First-principles data

| formula | space group | system | measured | theory | remark | result |
|---|---|---|---|---|---|---|
| rhombohedral AlB₃As₄ | R3m, No. 160 | under an applied pressure of 10 GPa | - | PET-MAD-S 1.6 (machine-learned potential) | - | volume 14.6 Å^3/atom |
| AgBO2 | I-42d | - | - | DSH | - | calculated minimum direct band gap 4.615 eV |
| trigonal zinc sulphide | P3m1, No. 156 | (112̄0) in-plane biaxial strain of +2%, no out-of-plane cell relaxation | unstrained ZnS (β, F-43m): band gap = 3.6 eV (0 K) | PBEsol | - | calculated minimum direct band gap 1.859 eV |
| Ca2Au2AsP | P3m1 | +3.6% shear strain between [0001] and [11-20] | - | r2SCAN | doubtful; without LO-TO splitting | highest phonon wavenumber at q = 0 (without LO–TO splitting) 224 cm-1 |
| cubic La₂ZnSi | Fm3̄m, No. 225 | keeping the La₂AgSi lattice | - | PBEsol | - | near-Fermi-level density of states (DOS, window half-width ≈ 0.2 eV) 0.689 states/eV per atom; avg. Fermi velocity v_F 3.635 10⁵ m/s; orientationally averaged unscreened plasma frequency 3.707 eV; (ρλ)_avg over directions 18.79 10⁻¹⁶ Ω m² |
| rhombohedral MgInGaO₄ | R3m, No. 160 | (0001) in-plane biaxial strain of -3%, no out-of-plane cell relaxation | - | r2SCAN | - | strain-induced change in total energy 29.70 meV atom⁻¹; mean in-plane stress σ_∥ (positive = tensile) -14.23 GPa |
| tetragonal SrHg₂Ga₂ | I4/mmm, No. 139 | - | - | r²SCAN+rVV10 | - | near-Fermi-level density of states (DOS, window half-width ≈ 0.2 eV) 0.344 states/eV per atom |
| tetragonal Ir₃Si | I4/mcm, No. 140 | - | - | r2SCAN | - | near-Fermi-level density of states (DOS, window half-width ≈ 0.2 eV) 0.514 states/eV per atom |
| tetragonal SrCu₂SiS₄ | I4̄2m, No. 121 | under biaxial strain of +3.6% in the (001) plane | - | r2SCAN | - | mean electronic dielectric constant ε_∞ 6.359; long-wavelength refractive index n_∞ averaged over polarisation directions 2.522 |
| alpha-molybdenum ditelluride | - | +3.6% shear, axes [112̄0] and [0001] | unstrained MoTe2 (P63/mmc): highest zone-centre phonon = 290 cm⁻¹ (micro-Raman) | r²SCAN+rVV10 | without LO-TO splitting | highest phonon wavenumber at q = 0 (without LO–TO splitting) 294 cm-1 |
| monoclinic Mg₂La₂Cu₂Si₃Ge | C2, No. 5 | - | - | r²SCAN+SOC | - | enthalpy of formation -0.53 eV atom⁻¹ |
| monoclinic MgVAsO₂F₈ | Cm, No. 8 | - | - | r²SCAN+D3(BJ) | without LO-TO splitting | highest phonon wavenumber at q = 0 (without LO–TO splitting) 1129 cm-1 |